Computed values

When TaS2 (P63/mmc) is measured, the formation enthalpy is -354 kJ/mol (powder, Kubaschewski's thermochemical tables). Within DFT (LDA), 6R-tantalum(IV) sulfide (input structure: variant 2 in space group R3m) (remark: doubtful: it includes the strain energy of another functional's geometry) is found to have a formation enthalpy of -1.23 eV atom⁻¹.
Measurements on YTaO4 (M' monoclinic, P2/c) find a formation enthalpy of -2067 kJ/mol (powder, 298 K, oxide melt solution calorimetry with literature oxide enthalpies). Within MACE-MPA-0 (machine-learned potential), yttrium orthotantalate in I4̄m2, #119 is found to have a formation enthalpy of -3.37 eV atom⁻¹.
MnCo in P4/mmm, #123 was studied in PBE+rVV10L, where its formation enthalpy equals -0.02 eV atom⁻¹.
Within DFT-PBE, MoRu in P6̄m2, #187 (remark: doubtful: it includes the strain energy of another functional's geometry) is found to have a formation enthalpy of 0.08 eV atom⁻¹.
Pd₄GeSi₃ in Pm, #6 was studied in DFT-PBE, where its formation enthalpy equals -0.51 eV atom⁻¹.
Within DFT-PBEsol, W₃MoSe₁₂ in P4mm, #99 is found to have a formation enthalpy of 0.22 eV atom⁻¹.
Within MACE-MPA-0 (machine-learned potential), chromium monoantimonide in P6₃/mmc, #194 (from an initial WZ structure) is found to have a formation enthalpy of 0.42 eV atom⁻¹.
Ca₃Ni₄Ga₄ in I4̄3m, #217 was studied in DFT-PBE, where its formation enthalpy equals -0.49 eV atom⁻¹.
HfWN₂ in P3̄m1, #164 was studied in BLYP (remark: doubtful: it includes the strain energy of another functional's geometry), where its formation enthalpy equals -0.65 eV atom⁻¹.
Within r²SCAN+rVV10, Zn₃GeO₄ in Cm, #8 is found to have a formation enthalpy of -1.46 eV atom⁻¹.
Within PBE+U, Eu₃In₃Bi₄ in I4̄3d, #220 is found to have a formation enthalpy of -0.42 eV atom⁻¹.
Within DFT-PBEsol, Ga₆P₅As in P3m1, #156 is found to have a formation enthalpy of -0.38 eV atom⁻¹.
Within DFT-PBEsol, In₂AlGaO₆ in Imm2, #44 is found to have a formation enthalpy of -2.01 eV atom⁻¹.
ZrTiC in R3m, #160 was studied in vdW-DF (remark: doubtful: it includes the strain energy of another functional's geometry), where its formation enthalpy equals -0.70 eV atom⁻¹.
TiTaC₂ in P4/mmm, #123 was studied in DFT (LDA) (remark: doubtful: it includes the strain energy of another functional's geometry), where its formation enthalpy equals -0.88 eV atom⁻¹.
Ta₃NiSi₄ in Pm, #6 was studied in DFT (r2SCAN), where its formation enthalpy equals -0.34 eV atom⁻¹.
MgCd₂S₃ in Pmn2₁, #31 was studied in PET-OMAD-S (machine-learned potential), where its formation enthalpy equals -0.89 eV atom⁻¹.
Within DFT (LDA), IrPt₂PdSi₄ in Pm, #6 (remark: doubtful: it includes the strain energy of another functional's geometry) is found to have a formation enthalpy of -0.73 eV atom⁻¹.
W₂MoO₉ in Cmmm, #65 was studied in MS2 (remark: doubtful: it includes the strain energy of another functional's geometry), where its formation enthalpy equals -2.07 eV atom⁻¹.
TiCoIrAl in Pmmm was studied in DFT-PBE, where its formation enthalpy equals -0.70 eV atom⁻¹.
Measurements on Nb2O5 (phase not stated) find a formation enthalpy of -462.96 kcal/mol (298 K). Within SevenNet-l3i5 (machine-learned potential), niobia in Pmmn, #59 is found to have a formation enthalpy of -2.53 eV atom⁻¹.
Within DFT-PBE, Ni₂PAs in Amm2, #38 (Amm2-type order, 39% pairs of dissimilar atoms) (remark: doubtful: it includes the strain energy of another functional's geometry) is found to have a formation enthalpy of -0.32 eV atom⁻¹.
HfSiC₂ in R3m, #160 was studied in DFT-PBE, where its formation enthalpy equals -0.02 eV atom⁻¹.
Within SevenNet-l3i5 (machine-learned potential), CsAgO in I4/mmm (started as I-4m2) is found to have a formation enthalpy of -0.78 eV atom⁻¹.